Within optB86b-vdW, a 2D slab of 1T-Se₂Ti (1 layer) (remark: doubtful: it includes the strain energy of another functional's geometry) is found to have a heat of formation of -1.05 eV atom⁻¹.
PbSSnTe (R3m, no. 160) was studied in PET-OMat-S (machine-learned potential), where its heat of formation equals -0.40 eV atom⁻¹.
AsGaInSb (P3m1, no. 156) was studied in PBEsol, where its heat of formation equals -0.07 eV atom⁻¹.
the Cs-Au-Sn compound Cs₄Au₇Sn₂ (R-3m, no. 166) was studied in PBEsol, where its heat of formation equals -0.33 eV atom⁻¹.
ScZnAlO₄ (scandium zinc aluminum oxide) (R3m, no. 160) was studied in PBEsol, where its heat of formation equals -2.56 eV atom⁻¹.
SiGeO4 (C2221) was studied in r²SCAN, where its heat of formation equals -2.37 eV atom⁻¹.
AsBi₂Cs₃F₁₈ (P-3, no. 147) was studied in r²SCAN, where its heat of formation equals -2.49 eV atom⁻¹.
Within SevenNet-l3i5 (machine-learned potential), hexagonal BiNa₃ (P6₃/mmc, no. 194) is found to have a heat of formation of -0.40 eV atom⁻¹. Measurements on it find a formation enthalpy of -190.5 kJ/mol.
A sheet of β-GaSe (P63/mmc) (1 layer) was studied in PET-OMAD-S+D3(BJ) (machine-learned potential), where its heat of formation equals -0.43 eV atom⁻¹.
Within PBEsol, the Sr-Li compound SrLi₃ (Fm-3m, no. 225) is found to have a heat of formation of 0.07 eV atom⁻¹.
Within PBE, Al₃As₂Ga₂PSb₂ (Cm, no. 8) is found to have a heat of formation of -0.30 eV atom⁻¹.
Mg₃ZnO₄ (magnesium zinc oxide) (R-3m, no. 166) was studied in MACE-MPA-0 (machine-learned potential), where its heat of formation equals -2.48 eV atom⁻¹.
Within LDA, Cl₂NbS₂ (C2/m, no. 12) (remark: doubtful: it includes the strain energy of another functional's geometry) is found to have a heat of formation of -1.27 eV atom⁻¹.
Ba2Mg3HfZrCo2 (Pm) was studied in PBEsol (remark: doubtful: it includes the strain energy of another functional's geometry), where its heat of formation equals 0.14 eV atom⁻¹.
Within PBEsol, rutile VO2 (P42/mnm) (remark: doubtful: it includes the strain energy of another functional's geometry) is found to have a heat of formation of -2.46 eV atom⁻¹. Experimentally, it has a formation enthalpy of -2.46 eV/atom (tetragonal).
Within PBEsol, Ca₃CdI₂N₂ (Cmm2, no. 35) is found to have a heat of formation of -0.87 eV atom⁻¹.
Within r2SCAN+rVV10, Ge₅Si (P3m1, no. 156) (remark: doubtful: it includes the strain energy of another functional's geometry) is found to have a heat of formation of 0.02 eV atom⁻¹.
NaTaO₃ (sodium tantalum oxide) (R3c, no. 161) was studied in PBEsol, where its heat of formation equals -2.73 eV atom⁻¹. When NaTaO3 (orthorhombic perovskite, Pnma) is measured, the formation enthalpy is -1378 kJ/mol (powder, 298 K, oxide melt solution calorimetry with thermochemical cycle).
Within PET-OMat-S (machine-learned potential), TiRuSi (titanium ruthenium silicide) (Pnma, no. 62) is found to have a heat of formation of -0.81 eV atom⁻¹.
Within PBE+D3, MgHg₄S₅ (magnesium mercury sulfide) (I-4m2, no. 119) (remark: doubtful: it includes the strain energy of another functional's geometry) is found to have a heat of formation of -0.60 eV atom⁻¹.
A 2D slab of TbLaTe₆ (terbium lanthanum telluride) (Amm2, no. 38) (1 layer) was studied in PBE+D3(BJ) (remark: not the ground state), where its heat of formation equals -0.96 eV atom⁻¹.
YZrCo₆B₄ (yttrium zirconium cobalt boride) (P6/mmm, no. 191) was studied in AM05 (remark: doubtful: it includes the strain energy of another functional's geometry), where its heat of formation equals -0.56 eV atom⁻¹.
Pd₄S₇Te (R3, no. 146) was studied in PBE, where its heat of formation equals -0.19 eV atom⁻¹.
akimotoite (MgO₃Si) (R-3, no. 148) was studied in SevenNet-l3i5 (machine-learned potential), where its heat of formation equals -2.69 eV atom⁻¹. Measurements on MgO3Si (R-3) find a formation enthalpy of -1486.6 kJ/mol (ilmenite, 298.15 K).